First-principles data

* cubic UO$_2$: DFT-HSE06 calculated band gap 2.4 eV [measured: band gap 2.3 eV]
* Cd$_2$Re$_2$O$_7$ [Fd$\bar{3}$m]: r2SCAN+rVV10 volume 12 Å³/atom [measured: volume 12.13 Å³/atom (diffraction)]
* BaV2O6·H2O [P212121]: r2SCAN+rVV10 isotropic shear modulus 19.2 GPa, isotropic Young's modulus 49.1 GPa, isotropic Poisson's ratio 0.279, elastic constant C11 60.7 GPa, elastic constant C12 31.6 GPa, elastic constant C13 25.7 GPa
* L21-Ni$_2$TiAl: PBE+D3 magnetic moment 0.0 μB/atom
* gamma′-Fe4N [Pm-3m]: vdW-DF2 lattice constant a 3.882 Å [measured: a = 3.795 Å]
* beta-Ga$_2$O$_3$, r²SCAN-relaxed geometry: DFT-PBEsol (remark: on the structure from r²SCAN, of the electrons alone, at long wavelengths) refractive index 2.04, birefringence 0.0274 [measured: refractive index 1.93]
* GdAs [Fm$\bar{3}$m]: HSEsol lattice constant a 5.831 Å [measured: a = 5.854 Å]
* cubic perovskite SrGeO$_3$: BLYP calculated band gap 0.0 eV [measured: band gap 2.7 eV (cubic perovskite)]
* Ce$_6$Si$_4$S$_{17}$ [P$\bar{1}$], r²SCAN-relaxed geometry: PBE0 calculated band gap 4.3 eV [measured: band gap 2.56 eV (triclinic)]
* columbite MgNb$_2$O$_6$: revPBE+D3 static dielectric constant 23 [measured: static permittivity 21.4 (ceramic, at microwave frequencies)]
* Na$_6$Si$_3$OS$_8$ [P2$_1$/c]: vdW-DF-cx formation energy -1.2 eV/atom
* CuSO4 [Pnma]: AM05 calculated least direct gap 0.43 eV
* FeOCl [Pmmn]: DFT-HSE06 spin moment of Fe 3.94 μB
* BaB$_6$ [Pm$\bar{3}$m]: HSEsol volume 11 Å³/atom [measured: volume 11.11 Å³/atom (diffraction)]
* γ′-Ni$_3$Al [Pm$\bar{3}$m]: B3LYP Debye temperature 490 K [measured: Debye temperature 462 K (from elastic constants, from measured elastic moduli)]
* Re$_2$Al [I4/mmm]: PET-OMat (a learned potential that was trained on PBE), at its own relaxed structure and not DFT's formation energy -0.3 eV/atom
* Tl$_2$Te$_3$ [Cc]: MS2 formation energy -0.1 eV/atom [measured: Tl2Te3 (C2/c): formation enthalpy -90.2 kJ/mol, or -0.187 eV per atom (at 298 K, by electromotive force measurements)]
* K2CuGa3Se6 [C2/c]: r2SCAN+rVV10 cohesive energy 3.55 eV per atom
* chalcopyrite ZnGeP$_2$: r2SCAN, under hydrostatic pressure bulk modulus 84 GPa [measured: bulk modulus 79 GPa (energy-dispersive x-ray diffraction in a diamond anvil cell)]
* B2 TiNi [Pm-3m]: optB88-vdW spin moment of Ti 0.00 μB, spin moment of Ni 0.00 μB
* LiIn [Fd-3m]: vdW-DF3-opt2 lattice constant a 6.829 Å [measured: a = 6.792 Å (Zintl phase)]
* α-SeO$_2$: PBE+D3 formation energy -0.7 eV/atom [measured: formation enthalpy -229 kJ/mol (298 K)]
* B19 TiPt [Pmma]: revPBE formation energy -0.9 eV/atom
* rock-salt KBr [Fm$\bar{3}$m]: HSE06+D3 elastic constant C33 46.6 GPa, elastic constant C44 4.8 GPa, elastic constant C66 4.8 GPa [measured: C44 5.07 GPa (cubic, single crystal, 298 K)]
* Re$_2$C [P6$_3$/mmc]: revPBE+D3 isotropic shear modulus 288 GPa, isotropic Young's modulus 706 GPa, isotropic Poisson's ratio 0.225, elastic constant C11 777 GPa, elastic constant C12 237 GPa, elastic constant C13 210 GPa
* skutterudite CoAs$_3$ [Im$\bar{3}$]: DFT-HSE06 calculated band gap 0.5 eV [measured: band gap 0.18 eV (skutterudite, polycrystal, hot-pressed, resistivity)]
* Cs$_2$HgCl$_4$ [Pnma]: BEEF-vdW lattice constant a 10.228 Å, lattice constant b 7.863 Å, lattice constant c 13.884 Å [measured: a = 9.82, b = 7.607, c = 13.422 Å (orthorhombic, 300 K, powder XRD, on the paper's own axes)]
* rock-salt BaO [Fm-3m]: r2SCAN+rVV10 bulk modulus 79 GPa [measured: bulk modulus 68.5 GPa]
* B2 PdAl: AM05 formation energy -0.9 eV/atom [measured: PdAl (phase not stated): formation enthalpy -180 kJ/mol]
* CsSbS2 [P21/c]: PBE0 lattice constant a 7.986 Å, lattice constant b 9.974 Å, lattice constant c 7.049 Å, cell angle β 100.55 degrees [measured: a = 7.715, c = 7.059 Å (structure determination, on the paper's own axes)]
* rhombohedral perovskite LaAlO$_3$: SCAN volume 11 Å³/atom [measured: volume 10.85 Å³/atom (diffraction)]
* L12 TaRh$_3$: optB88-vdW volume 15 Å³/atom [measured: volume 14.38 Å³/atom (diffraction)]